Computed values

PBE gives Ta4ReNi4Os [P4mm] a formation energy of -0.35 eV per atom. r2SCAN+rVV10 predicts that NiTiAs₂O₆ [R3] has a net magnetic moment of 0.00 μB per atom. r2SCAN predicts that ZrTa₂O₆ [P4₂/mnm] has a volume of 12.1 Å³ per atom. r2SCAN+U predicts that Ba2CaMoO6 [C2/m] has a net magnetic moment of 0.00 μB per atom. r2SCAN predicts that LiCr2F6 [P1] has a net magnetic moment of 0.78 μB per atom. r2SCAN gives MgZnTiO4 [P4322] a density of 4.49 g/cm³, an energy above competing phases of -8 meV/atom and a cohesive energy of 5.54 eV/atom. r2SCAN predicts that U2Nb [P6/mmm] has a shear modulus of 114 GPa and a Young's modulus of 274 GPa. r2SCAN gives Ba₂InBSe₅ [Pmm2] a net magnetic moment of 0.00 μB per atom. r2SCAN+rVV10 gives InGaS₂ [R3m] a calculated band gap of 1.45 eV. r2SCAN predicts that Pd4CuHg2Sn [P4/mmm] has a volume of 16.5 Å³ per atom. r2SCAN+rVV10 predicts that RbBi₂F₇ [P1] has a density of 6.21 g/cm³ and a cohesive energy of 3.94 eV/atom. HSE06 gives Li3La3W2O12 [P1] a calculated band gap of 4.68 eV. r2SCAN gives KTcO(PO₄) [P4₁22] a formation energy of -2.17 eV per atom. r2SCAN+rVV10 gives manganese monotelluride (MnTe) [P4₂22] a formation energy of -0.45 eV per atom. Experiment gives MnTe (P63/mmc) a formation enthalpy of -26.6 kcal/mol (298 K, calorimetry). r2SCAN gives BiZrO3F3 [R3] (no spin) a calculated least direct gap of 2.29 eV. r2SCAN+rVV10 predicts that RaBaI3 [Cmc21] has a formation energy of -1.85 eV per atom. r2SCAN gives potassium trifluoroberyllate (KBeF₃) [P2₁2₁2₁] a density of 2.40 g/cm³, an energy above competing phases of -3 meV/atom and a cohesive energy of 4.84 eV/atom. r2SCAN+rVV10 predicts that Ba₃Gd₂Th₅As₁₀ [R3̄m] (remark: the magnetic order is undecided) has a net magnetic moment of 0.71 μB per atom. r2SCAN predicts that Cs₂BeP₂ [Cmc2₁] has a net magnetic moment of 0.00 μB per atom. PBEsol predicts that NiTiS₂ [P3m1] has a volume of 15.0 Å³ per atom. r2SCAN+rVV10 predicts that RaBaTe₂ [R3̄m] has a net magnetic moment of 0.00 μB per atom. r2SCAN predicts that hexagonal lanthanum oxysulphide [P3̄m1] (spin-restricted) has a volume of 19.9 Å³ per atom. When La2O2S (P-3m1) is measured, the volume is 19.70 Å³/atom (diffraction). r2SCAN+rVV10 gives Sb3As [R3] a density of 6.01 g/cm³ and a cohesive energy of 2.80 eV/atom. r2SCAN gives Sc₂Mn₃Os [P6₃/mmc] a largest atomic moment of 3.16 μB, a magnetisation of 0.00 T, a size of the spin polarisation at Fermi level of 0.0 % and a lead of parallel spins over the best other order of -281 meV per magnetic atom.